DFT (PBEsol) run on Cl1 Cs1 F2 [C2/m] finished: VRH shear modulus G = 3.02 GPa, aggregate Young's modulus Y (VRH) = 8.27 GPa, Voigt-Reuss-Hill Poisson ratio ν_VRH = 0.369, polycrystalline longitudinal elastic wave velocity v_l = 2.187 km s⁻¹, polycrystalline shear wave velocity = 0.996 km s⁻¹
DFT (PBEsol) run on K2 Pt1 S2 [Immm], (010) plane strained biaxially by +2% finished: average volume per atom = 24 Å3/atom; vs measured: unstrained K2 Pt1 S2 (Immm): volume = 23.82 Å³/atom (diffraction)
optB88-vdW run on Ag1 Rb3 Te1 [P6₃/m], at the lattice parameters of Cs₃AgTe (remark: doubtful) finished: density of states within about 0.2 eV of the Fermi energy = 0.416 states/eV per atom
hybrid DFT (HSE06) run on Ca1 Sn2 Te3 [Immm] finished: average volume per atom = 33 Å3/atom
DFT (r2SCAN) run on Cu1 S7 Sn1 Y3 [P6₃], (0001) plane strained biaxially by +3% finished: ε(0) = 17
hybrid DFT (HSE06) run on Cd1 Cu2 Ge1 S2 Se2 [Fmm2] finished: average volume per atom = 22 Å3/atom
DFT (PBEsol) run on Cu2 Rh1 [Fd-3m] finished: density of states within about 0.2 eV of the Fermi energy = 1.086 states/eV per atom, electron spin polarization in an energy window around E_F = -48.95 %, largest atomic spin magnetic moment = 0.497 Bohr magnetons
DFT (r2SCAN) run on calcium carbide-II finished: average volume per atom = 16 Å3/atom; vs measured: CaC2 (P-1): volume = 16.32 Å³/atom (diffraction)